orthorhombic Ca2SnO4 in Pbam, #55 (-3% (001) biaxial strain) was studied in PBEsol, where its volume equals 12 Å³ per atom. In the lab, unstrained Ca2SnO4 (Pbam) shows a volume of 13.02 Å³/atom (diffraction).

Within r2SCAN, tetragonal BaPt2Li4 in I4/mmm, #139 is found to have a density of 7.509 g/cm³, a mean distance to the nearest neighbour of 2.684 Å, a lattice constant a of 6.595 Å, a lattice constant c of 5.646 Å and a mean distance from the Li site to its 11 nearest neighbours of 2.893 Å.

Within PBEsol, monoclinic BaMgZn2Ge2 in C2/m, #12 is found to have a theoretical band gap of 0.0 eV.

Within TM, orthorhombic Ba2Rh2Zn in Immm, #71 is found to have a density of states within about 0.2 eV of the Fermi level of 0.396 states/eV per atom.

monoclinic Sb4Se4TeS in P2/m, #10 ((001) in-plane biaxial strain of -1.5%, no out-of-plane cell relaxation) was studied in HSE06+D3(BJ) (remark: doubtful: the gap is so narrow that the bands may be crossed or inverted), where its theoretical smallest direct gap equals 0.066 eV.

Within vdW-DF-cx, hexagonal Zr3Rh2AuAl3 in P-62m, #189 is found to have an energy of formation of -0.8 eV per atom.

hexagonal LiLuZn in P-62m, #189 was studied in AM05 (remark: doubtful: it includes the strain energy of another functional's geometry), where its energy of formation equals -0.1 eV per atom.

Within PBEsol, orthorhombic PbCd3Se2Te2 in Amm2, #38 (remark: doubtful) is found to have a mean electronic relative permittivity of 10.24 and a long-wavelength refractive index (mean over directions) of 3.201.

Within r2SCAN, AlN in R3m is found to have a longitudinal speed of sound in a polycrystal of 10.94 km/s, a transverse speed of sound in a polycrystal of 6.405 km/s and an elastic Debye temperature of 968.5 K. When AlN (P63mc) is measured, the longitudinal speed of sound is 10.73 km/s (ceramic, sample density 3.254 g/cm3), the transverse speed of sound is 6.27 km/s (typical polycrystalline ceramic, density 3.23 g/cm3) and the Debye temperature is 1150 K (298 K).

tetragonal V2NbRu in P4/mmm, #123 was studied in PBEsol, where its volume equals 14 Å³ per atom.

L12 Pt3In in Pm-3m, #221 was studied in PET-MAD-S 1.6 (machine-learned potential), where its energy of formation equals -0.4 eV per atom.

orthorhombic WRuNi2 in Cmmm, #65 was studied in r2SCAN, where its volume equals 12 Å³ per atom.